* hexagonal tungstic oxide (P6/mmm): DFT-PBEsol calculated E_gap 0.56 eV [expt.: WO3 (P6/mmm): band gap 2.81 eV (nanostructure, UV-vis diffuse reflectance)]
* CdGe2SiS5 (Cm): DFT-r2SCAN calculated E_gap 0.35 eV
* Cr3MnSi4 (R3), +0.8% biaxial strain in the (0001) plane: DFT-PBE calculated E_gap 0.00 eV
* AgBiNF (P3m1): PBE+D3(BJ) calculated E_gap 0.00 eV
* HfPtS4 (P2/m), +2% biaxial strain in the (100) plane, other dimensions held: PBE+D3(BJ) calculated E_gap 0.61 eV
* Ti8N5 (P-4m2), (100) in-plane biaxial strain of -0.75%: DFT-r2SCAN calculated E_gap 0.00 eV
* β-molybdenum ditelluride, (001)-plane biaxial strain: +4.5%, cell clamped out of plane: DFT (LDA) calculated E_gap 0.00 eV [expt.: MoTe2 (1T', P21/m): optical gap 0.06 eV (monolayer, mechanically exfoliated, approximate, FTIR absorption)]
* W3SnSSe7 (P3m1), (0001) in-plane biaxial strain of -1.6%: DFT-PBE calculated E_gap 0.00 eV
* lead hafnate (Amm2), (100) in-plane biaxial strain of +2.4%: DFT-r2SCAN calculated E_gap 3.12 eV [expt.: unstrained PbHfO3 (perovskite, Pbam): band gap 3.4 eV (optical measurement)]
* NaBiSeTe (R3m): HSE06@PBE calculated E_gap 1.74 eV
* GeSi2O6 (C2), [100] axis strained uniaxially by +3%: GW (G₀W₀@PBE) calculated E_gap 7.59 eV
* PbHgSeTe (P6_3mc), (0001) in-plane biaxial strain of +1.6%: r2SCAN+D3(BJ) calculated E_gap 0.47 eV
* ordered Hf0.75Ti0.25N (R-3m): SCAN calculated E_gap 0.00 eV
* ordered Sn0.5Ge0.5Se (Pmn2_1), (010)-plane biaxial strain: +3.6%, cell clamped out of plane: HSE06@PBE calculated E_gap 1.32 eV
* ordered Ba0.5Ca0.5ZrO3 (Pm): RPBE calculated E_gap 3.11 eV
* Zr2N2O (I4/mmm), at 4.5 GPa: HSE06@PBE calculated E_gap 2.93 eV